Computed values

At the PBEsol level, ZnRhSi2 (P4/nmm, no. 129) (under uniaxial strain of +1.5% in the [010] direction) shows a density of states within about 0.2 eV of the Fermi level of 0.300 states/eV per atom, an energy relative to the unstrained cell of 1.232 meV/atom and a uniaxial stress, positive in tension of 1.620 GPa.
According to r2SCAN, CsKO8BrCl (R3m, no. 160) has a volume of 17.7 Å³ per atom.
According to WC, LaNiSb (P6_3/mmc, no. 194) ((10-10)-plane biaxial strain: +2.4%) has a density of states within about 0.2 eV of the Fermi level of 0.579 states/eV per atom.
According to HSE06, B6NAs5 (Pmm2) (on the lattice of B6NP5) has a calculated band gap of 0.87 eV.
At the PBEsol level, FeCoSi (P3m1, no. 156) ((11-20)-plane biaxial strain: +2%) shows a calculated band gap of 0.00 eV.
At the PBEsol level, Ta3W2Al6 (Cmmm, no. 65) shows a density of states within about 0.4 eV of the Fermi level of 0.487 states/eV per atom.
At the r2SCAN level, Cd4SeSTe2 (Aem2) (remark: without LO-TO splitting) shows a highest zone-center phonon of 259 cm⁻¹.
At the r²SCAN+rVV10 level, Ni5GaP (P4/mmm) shows a density of states within about 0.2 eV of the Fermi level of 0.171 states/eV per atom.
According to HSE06, Ti4InSnC2 (P-6m2, no. 187) has a calculated band gap of 0.00 eV.
According to SOGGA, RuMo4Ni (P3m1, no. 156) (at a pressure of 10 GPa) has a density of states within about 0.2 eV of the Fermi level of 0.917 states/eV per atom.
According to PBEsol, Rb2AgCl (Cmcm) (on the lattice of Cs2AgCl) has a bulk modulus of 6 GPa.
According to HSE06+D3(BJ), Ti2S3Te (P3m1, no. 156) has a calculated band gap of 0.00 eV.
At the MACE-MPA-0 (machine-learned potential) level, SrAg4Ge3 (P4/mmm, no. 123) shows an elastic constant C44 of 20.31 GPa, a Poisson's ratio (Hill average) of 0.338, a longitudinal speed of sound in a polycrystal of 3.562 km/s, a transverse speed of sound in a polycrystal of 1.763 km/s and an elastic Debye temperature of 211.8 K.
According to PBEsol, V3IrN (Pm-3m, no. 221) has a volume of 11.6 Å³ per atom.
According to r2SCAN, YS2 (P21/c) has a calculated smallest direct gap of 1.484 eV.
According to PBEsol, potassium tetratitanate (C2/m, no. 12) (under uniaxial strain of -2.4% in the [010] direction) (remark: doubtful) has a hole mass (harmonic mean over directions) of 2.355 m_e.
At the r2SCAN level, LaMn2In2B (P4/mmm) shows a volume of 19.4 Å³ per atom.
At the PBE0 level, CdGePSb (Cc, no. 9) (67% unlike-species pairs, P1 ordering) shows a calculated band gap of 1.38 eV.
According to MACE-MPA-0 (machine-learned potential), Sc3Ir2Mg3 (P-62m, no. 189) has a lowest optical phonon at the zone centre (negative if imaginary) of 67.54 cm⁻¹.
At the r²SCAN+D3(BJ) level, selenium (Cmme, no. 67) (at a pressure of 1.5 GPa) shows a volume of 27.2 Å³ per atom. Experiment gives Se (P21/c) at ambient pressure a volume of 30.28 Å³/atom (diffraction).
According to TM, Ge2Si (I4/mmm, no. 139) (initial space group I4/mmm) has a formation energy of 0.34 eV per atom.
At the PET-MAD-S 1.6 (machine-learned potential) level, Sc2Cu2Ga (P4/mbm, no. 127) shows a lowest optical phonon at the zone centre (negative if imaginary) of 86.40 cm⁻¹.
According to MS2, CaB2Se4 (I4/m, no. 87) (lattice parameters set to CaB2S4 values) has a calculated band gap of 1.97 eV.
At the r2SCAN level, HfWV2Si4 (Pmm2, no. 25) shows a lowest optical phonon at the zone centre (negative if imaginary) of 76.91 cm⁻¹.
At the r2SCAN level, Hf2GeSiO8 (I-4) (+1.5% biaxial strain in the (001) plane) shows an electron effective mass of 1.44 electron masses.
At the r2SCAN level, Cu3VS3Te (R3m, no. 160) shows a volume of 21.0 Å³ per atom.
At the r²SCAN+rVV10 level, Z phase (NbCrN) shows a volume of 11.2 Å³ per atom. Experiment gives it a volume of 11.36 Å³/atom (diffraction).
According to HSE06, FeC4O4 (Ibam) (-2% uniaxial strain along [100]) has a calculated band gap of 3.05 eV.
At the HISS+SOC level, NiAs-type PtSb shows a volume of 20.3 Å³ per atom. In the lab, it shows a volume of 20.10 Å³/atom (diffraction).
According to GFN1-xTB (tight binding), Si5Ge4Sn (Imm2, no. 44) has a shear modulus (Hill average) of 35.23 GPa, a Young's modulus (Hill average) of 91.63 GPa, a Poisson's ratio (Hill average) of 0.300, a Vickers hardness (empirical estimate) of 5.320 GPa, a longitudinal speed of sound in a polycrystal of 5.667 km/s and a transverse speed of sound in a polycrystal of 3.027 km/s.
According to r2SCAN, Sn3CoNi12 (P4/mmm, no. 123) has a magnetic moment of 0.32 μB per atom.
At the HSE06 level, ZrNb3O6 (R-3, no. 148) shows a volume of 13.9 Å³ per atom.